Simulation summary

r2SCAN gives Sr4SnO6 (space group R-3c, #167) a bulk modulus of 98 GPa.

PBEsol predicts that 1T-IrTe2 has a bulk modulus of 67 GPa. In experiments on IrTe2 (P-3m1), the bulk modulus is 126 GPa.

r2SCAN+rVV10 gives Cd30SiSe32 (space group P-43m) a bulk modulus of 48 GPa.

r2SCAN gives BaZn(PO4)F (space group P1) a bulk modulus of 56 GPa.

r2SCAN+U predicts that La2Cu2O5 (space group Pbam, #55) has a bulk modulus of 133 GPa.

r2SCAN+D4 gives Bi2Te3 (space group P-3m1, #164) a bulk modulus of 26 GPa. When Bi2Te3 (R-3m) is measured, the bulk modulus is 37.4 GPa (at room temperature).

r2SCAN gives W2CoIr3 (space group P21/m, #11) a bulk modulus of 326 GPa.

r2SCAN+rVV10 predicts that Tl(IO3)(SeO4) (space group P21, #4) has a bulk modulus of 38 GPa.

r2SCAN+rVV10 gives Ca2Y2Te5 (space group P-3m1, #164) a bulk modulus of 31 GPa.

r2SCAN+rVV10 predicts that Be3ReO2(OH)N2 (space group Pm, #6) has a bulk modulus of 207 GPa.

r2SCAN gives ZnAl2SiN4 (space group I-42m) a bulk modulus of 214 GPa.

r2SCAN+rVV10 predicts that Ac4AsP3 (space group Pm-3m, #221) has a bulk modulus of 70 GPa.

r2SCAN+rVV10 gives Na2LiSb (space group F-43m, #216) a bulk modulus of 28 GPa.

r2SCAN+rVV10 predicts that half-Heusler TiIrSb has a bulk modulus of 177 GPa.

r2SCAN gives Li2MgPd2 (space group I4/mmm) a bulk modulus of 50 GPa.

r2SCAN gives CsScW2O8 (space group P-3m1, #164) a bulk modulus of 29 GPa.